First-principles data

EuIr2Si2 [#139] was studied in BEEF-vdW, where its net magnetic moment equals 1.4 μB/atom.

hexagonal Laves phase LaOs2 was studied in PBE+D3, where its net magnetic moment equals 0.0 μB/atom.

Experimentally, FePt (P4/mmm) has a net moment of 1.7 μB/atom. Within vdW-DF2, fct FePt is found to have a net magnetic moment of 1.7 μB/atom.

Within LAK, RuO2 [P42/mnm] (remark: in its own antiferromagnetic order) is found to have a net magnetic moment of 0.0 μB/atom.

Within revPBE, TmPt3 [#221] (remark: 4f moments left out) is found to have a net magnetic moment of 0.0 μB/atom.

cubic Laves phase NbCr2 was studied in r2SCAN, where its net magnetic moment equals 0.0 μB/atom.

Within rVV10, Ir3Ge7-type Mo3Sb7 is found to have a net magnetic moment of 0.0 μB/atom.

Within revPBE, Ca3Fe2Si3O12 [Ia-3d] (remark: in its own antiferromagnetic order) is found to have a net magnetic moment of 0.0 μB/atom.

In the lab, Fe0.25Pt0.75 (alloy, Fm-3m) shows a saturation moment per atom of 0.94 μB (4.2 K, magnetization). L12 FePt3 was studied in revPBE+D3 (remark: in its own antiferromagnetic order), where its net magnetic moment equals 0.0 μB/atom.

Experimentally, CrO2 (P42/mnm) has a saturation moment per atom of 0.677 μB. Within PBEsol, rutile CrO2 [P42/mnm] is found to have a net magnetic moment of 0.7 μB/atom.

Within BEEF-vdW, monoclinic CuF2 [P21/c] (remark: in its own antiferromagnetic order) is found to have a net magnetic moment of 0.0 μB/atom.

KV4O10 [#63] was studied in AM05, where its net magnetic moment equals 0.0 μB/atom.

CuSO4 [#62] was studied in r2SCAN+D3 (remark: in its own antiferromagnetic order), where its net magnetic moment equals 0.0 μB/atom.

Within revTPSS, Mo2S3 [#11] is found to have a net magnetic moment of 0.0 μB/atom.

C14 Laves phase NbFe2 was studied in r2SCAN-L (remark: in its own antiferromagnetic order), where its net magnetic moment equals 0.0 μB/atom.

Fe2(SeO3)3 [#176] was studied in AM05 (remark: in its own antiferromagnetic order), where its net magnetic moment equals 0.0 μB/atom.